DFT results

According to MACE-MPA-0 (machine-learned potential), C4 Mo1 Si3 (Cm, No. 8) has a shear modulus (Hill average) of 102.3 GPa and a Young's modulus (Hill average) of 259.2 GPa. At the MACE-MPA-0 (machine-learned potential) level, the ruthenium palladium germanide RuPdGe2 (P21, No. 4) shows a shear modulus (Hill average) of 53.68 GPa and a Young's modulus (Hill average) of 140.7 GPa. At the rigid-ion Morse (force field) level, Mg2 O6 Si1 Ti1 (R-3, No. 148) (R-3 chemical order, 100% hetero-pairs) shows a shear modulus (Hill average) of 78.16 GPa, a Young's modulus (Hill average) of 204.9 GPa, a highest zone-centre vibration of the computed cell of 861.8 cm⁻¹, an energy relative to the R3 order of 2.638 meV/atom, a Poisson's ratio (Hill average) of 0.311 and a longitudinal speed of sound in a polycrystal of 8.780 km/s. At the PET-OMat-S (machine-learned potential) level, beta-Sn3N4 shows a shear modulus (Hill average) of 29.66 GPa, a Young's modulus (Hill average) of 81.61 GPa, an elastic constant C11 of 148.2 GPa, an elastic constant C12 of 99.39 GPa, an elastic constant C13 of 64.47 GPa and an elastic constant C33 of 240.3 GPa. Experimentally, Sn3N4 (γ, spinel, Fd-3m) has a shear modulus of 64 GPa (nanoindentation). According to PET-OMAD-S (machine-learned potential), the lithium silver germanide Li2AgGe (Fm-3m, No. 225) has a shear modulus (Hill average) of 18.48 GPa, a Young's modulus (Hill average) of 49.52 GPa, an elastic constant C11 of 53.92 GPa, an elastic constant C12 of 50.35 GPa, an elastic constant C44 of 53.32 GPa and a Poisson's ratio (Hill average) of 0.340. According to PET-OMat-S (machine-learned potential), Pb7 S4 Se3 (R3m, No. 160) has a shear modulus (Hill average) of 24.59 GPa, a Young's modulus (Hill average) of 62.91 GPa, an energy relative to the R-3m order with 29% unlike pairs of -0.026 meV/atom, a Poisson's ratio (Hill average) of 0.279, a longitudinal speed of sound in a polycrystal of 3.248 km/s and a transverse speed of sound in a polycrystal of 1.798 km/s. According to MACE-MPA-0 (machine-learned potential), Hf3WO8 (Pmmm) has a shear modulus (Hill average) of 109.2 GPa, a Young's modulus (Hill average) of 288.4 GPa, a Poisson's ratio (Hill average) of 0.321, a longitudinal speed of sound in a polycrystal of 6.188 km/s, a transverse speed of sound in a polycrystal of 3.178 km/s and an elastic Debye temperature of 478.7 K. According to PET-MAD-S 1.6 (machine-learned potential), intermetallic Ta3Mo5 (Pmmm, No. 47) has a shear modulus (Hill average) of 82.14 GPa, a Young's modulus (Hill average) of 213.3 GPa, a Poisson's ratio (Hill average) of 0.298, a longitudinal speed of sound in a polycrystal of 4.713 km/s, a transverse speed of sound in a polycrystal of 2.526 km/s and an elastic Debye temperature of 330.0 K. At the PET-OMat-S (machine-learned potential) level, ordered Cd0.125Mg0.875 (P-6m2, No. 187) shows a shear modulus (Hill average) of 19.80 GPa, a Young's modulus (Hill average) of 49.90 GPa, an elastic constant C11 of 62.89 GPa, an elastic constant C12 of 22.33 GPa, an elastic constant C13 of 20.68 GPa and an elastic constant C33 of 59.41 GPa. According to PET-MAD-S 1.6+D3(BJ) (machine-learned potential), ordered Ga0.2Al0.8As (Cm, No. 8) has a shear modulus (Hill average) of 40.09 GPa, a Young's modulus (Hill average) of 100.9 GPa, a Poisson's ratio (Hill average) of 0.258, a Vickers hardness (empirical estimate) of 6.054 GPa, a longitudinal speed of sound in a polycrystal of 5.500 km/s and a transverse speed of sound in a polycrystal of 3.140 km/s. According to r2SCAN+D3(BJ), In2PAs (P-4m2) has a shear modulus (Hill average) of 32.26 GPa, a Young's modulus (Hill average) of 83.16 GPa, an elastic constant C11 of 116.1 GPa, an elastic constant C12 of 28.71 GPa and an elastic constant C13 of 51.82 GPa. According to SevenNet-l3i5 (machine-learned potential), B2 NiAl (Pm-3m, No. 221) has a shear modulus (Hill average) of 45.23 GPa, a Young's modulus (Hill average) of 124.2 GPa, an elastic constant C11 of 190.8 GPa, an elastic constant C12 of 148.7 GPa, an elastic constant C44 of 75.07 GPa and a Poisson's ratio (Hill average) of 0.373. When NiAl (Pm-3m) is measured, the shear modulus is 71.5 GPa (polycrystal, 295 K), the Young's modulus is 184 GPa (B2, 298 K), the C11 is 204.6 GPa (single crystal), the C12 is 135.4 GPa (single crystal), the C44 is 116 GPa and the Poisson's ratio is 0.318 (ultrasonic pulse-echo).